HNa₂RbTe in P4/mmm
functional: HSE06 hybrid DFT
calculated band gap: 2.60 eV

CsH₄In in F-43m
functional: SCAN0
calculated band gap: 6.15 eV

LaZr₃ in Cmmm
functional: HSE06 hybrid DFT
calculated band gap: 0.00 eV

Sn2GeSe6 in R-3
functional: HSE06+D3(BJ)
calculated band gap: 0.92 eV

BaPbF6 in R-3
functional: HLE17
calculated band gap: 3.98 eV

Ca₃Nb₂O₈ in C2/m
functional: r2SCAN0
calculated band gap: 6.85 eV

spinel magnesium orthogermanate, -2% equibiaxial strain in (001)
functional: DD-r2SCANH
calculated band gap: 7.28 eV
lab value: Mg2GeO4 (spinel, Fd-3m): optical gap 5.1 eV (film, spectroscopic ellipsometry)

AlCoMn₂ in F-43m, +1.5% equibiaxial strain in (110)
functional: HSE06 hybrid DFT
calculated band gap: 0.00 eV

AsLi₂O₄Tl in I-42m
functional: HSE06 hybrid DFT
calculated band gap: 3.91 eV

CuIr₂Ta in I4/mmm, -1.6% equibiaxial strain in (001)
functional: DFT (PBEsol)
calculated band gap: 0.00 eV

PdPt₃Y₄ in P4/mmm
functional: HISS
calculated band gap: 0.00 eV

AgGaTe2 in I-42d, -1.5% uniaxial strain along [110]
functional: DD-RSH-CAM
calculated band gap: 1.37 eV
lab value: unstrained AgGaTe2 (I-42d): band gap 1.36 eV

AgSe₂Y in C2/m, (010)-plane biaxial strain: +1%, cell clamped out of plane
functional: HSE06 hybrid DFT
calculated band gap: 2.66 eV

MgPb₄Se₂Te₃ in R3m
functional: r2SCAN meta-GGA
calculated band gap: 0.83 eV

AlB₂GaN₄ in Amm2, -2.25% equibiaxial strain in (001)
functional: DFT (PBEsol)
calculated band gap: 2.75 eV

Co₂Hf₂MoTa in Fmm2
functional: HSE06 hybrid DFT
calculated band gap: 0.00 eV